Computed values

RuIn$_3$ (space group P4$_2$/mnm, no. 136) by BEEF-vdW → calculated minimum direct band gap 0.59 eV
n = 2 Ruddlesden–Popper Sr$_3$Ti$_2$O$_7$ by B3LYP → calculated minimum direct band gap 4.01 eV
RbBiGeS$_4$ (space group P2$_1$/c, no. 14), at the r2SCAN+rVV10 geometry by B3LYP → calculated minimum direct band gap 3.10 eV
chalcopyrite AgAlS$_2$ (space group I$\bar{4}$2d, no. 122), r²SCAN-relaxed geometry by evGW0 → calculated minimum direct band gap 3.64 eV; vs expt.: band gap 3.19 eV (the energy of the direct band-edge exciton, at 300 K, by thermoreflectance spectroscopy, on a single crystal)
tetragonal TlInTe$_2$ (space group I4/mcm, no. 140), at the r2SCAN+rVV10 geometry by DD-RSH-CAM with spin-orbit coupling → calculated minimum direct band gap 0.86 eV
tetragonal CsPb2Br5 (space group I4/mcm), on the r2SCAN+rVV10 structure by G₀W₀@r2SCAN → calculated minimum direct band gap 5.05 eV
Ag3CuS2 (space group I41/amd), on the r2SCAN structure by HISS → calculated minimum direct band gap 1.38 eV; vs expt.: band gap 1.05 eV (room-temperature tetragonal, powder, 300 K, diffuse reflectance)
LaSbS$_2$Br$_2$ (space group P2$_1$/c, no. 14), at the r2SCAN+rVV10 geometry by HSE06 with spin-orbit coupling → calculated minimum direct band gap 2.97 eV